Calculated properties

With DD-r²SCANH, we obtain for C6N6O3 in P63/m (at 1 GPa) a computed smallest direct gap of 4.839 eV.
With DFT-HSE06, we obtain for SiC in P-6m2 a computed smallest direct gap of 2.805 eV. Experiment gives SiC (cubic, F-43m) a smallest direct gap of 6.0 eV (300 K).
With GFN1-xTB (tight binding), we obtain for lonsdaleite Si (+1.5% biaxial strain in the (10-10) plane) a computed smallest direct gap of 0.809 eV. In experiments on unstrained Si (Fd-3m), the smallest direct gap is 3.5 eV (single crystal, approximate).
With HISS, we obtain for W2MoS5Te in P3m1 a computed smallest direct gap of 1.152 eV.
Calculations on Hg3ZnSeTe3 in Pmm2 with HISS yield a computed smallest direct gap of 0.658 eV and a hole mass (harmonic mean over directions) of 0.118 m_e.
Calculations on InCu3S2 in C2/m with BEEF-vdW yield a computed smallest direct gap of 0.588 eV.
Calculations on Li3AsSe3S in Cm with rSCAN yield a computed smallest direct gap of 1.837 eV.
Calculations on wurtzite ZnSe in P63mc (-3% biaxial strain in the (10-10) plane) with DFT-r2SCAN yield a computed smallest direct gap of 1.986 eV. As measured, unstrained ZnSe (P63mc) has a band gap of 2.79 eV (single crystal, 295 K, photoconductivity maximum).